## CsCu2Cl3 (space group Cmcm)
r2SCAN meta-GGA results
net spin moment: 0.00 Bohr magnetons per atom

## CaPdCl4 (space group P-421m)
HSE06 hybrid DFT results
theoretical Eg^dir: 1.87 eV

## Ba2YBiO6 (space group R-3)
G0W0@r2SCAN (with r2SCAN's spin-orbit coupling added) results
theoretical lowest direct G₀W₀ quasiparticle gap including SOC: 4.32 eV
theoretical G0W0+SOC direct–fundamental gap difference: 0.00 eV

## BaMg2Te3 (space group Cmcm)
r2SCAN+rVV10 results
net spin moment: 0.00 Bohr magnetons per atom

## BaCrCl4 (space group I4/mcm)
r2SCAN+rVV10 results
net spin moment: 0.00 Bohr magnetons per atom

## BaFe2Se3 (space group Amm2)
r2SCAN+rVV10 results
net spin moment: 0.00 Bohr magnetons per atom

## RbKO (space group P4/nmm), gap: HSE06, wavelength: 589, thickness: 500
r2SCAN with independent particles and HSE06's gap results
ε∞ (IPA): 3.08

## BaPt5Si3 (space group Cmcm), no spin
r2SCAN meta-GGA results
formation energy: -0.88 eV atom⁻¹

## AgTiVS4 (space group Imma)
r2SCAN meta-GGA results
formation energy: -1.10 eV atom⁻¹

## HPC-bismuth trioxide
r2SCAN meta-GGA results
V/N: 15.2 Å³ per atom
expt.: Bi2O3 (P-421c): volume 16.88 Å³/atom (diffraction)

## Mg2SnP2Te (space group I-4m2)
r2SCANh results
net spin moment: 0.00 Bohr magnetons per atom

## ordered Rb0.5K0.5O (space group P-62m)
r2SCAN meta-GGA results
theoretical energy gap: 2.65 eV

## CdPtCl4 (space group P-42c)
r2SCAN meta-GGA results
mass per unit volume: 4.69 g cm⁻³
decomposition energy (negative if stable): 67 meV/atom
energy of cohesion: 2.90 eV atom⁻¹

## RhIr3B4 (space group P6_3/mmc)
r2SCAN meta-GGA results
formation energy: -0.28 eV atom⁻¹

## BaCuP7 (space group P21)
r2SCAN meta-GGA results
formation energy: -0.36 eV atom⁻¹

## GaSeBr (space group Pmn21)
r2SCAN meta-GGA results
electronic dielectric permittivity εel (r2SCAN meta-GGA): 4.90

## TiWO4 (space group C2/m)
r2SCAN meta-GGA results
V/N: 10.7 Å³ per atom

## AgAuS (space group Cmcm)
HSEsol results
net spin moment: 0.00 Bohr magnetons per atom

## Ba4Fe4O11 (space group Amm2)
r2SCAN meta-GGA results
mass per unit volume: 5.90 g cm⁻³
energy of cohesion: 5.35 eV atom⁻¹

## Cs2NiVCl6 (space group I4/mmm)
DFT (PBE) results
V/N: 25.7 Å³ per atom

## SrCrP (space group P4/nmm)
r2SCAN+rVV10 results
formation energy: -0.79 eV atom⁻¹

## Be2NF (space group R-3m)
AFQMC on cohesion (against r2SCAN) results
AFQMC correction to the cohesive energy: -0.13 eV atom⁻¹

## ordered Se3BrCl (space group P-1)
r2SCAN+rVV10 results
V/N: 27.9 Å³ per atom

## hexagonal GST147 (space group P-3m1)
HSE06 hybrid DFT results
theoretical energy gap: 0.42 eV
expt.: GeSb4Te7 (amorphous): optical gap 0.5 eV (film, optical transmission)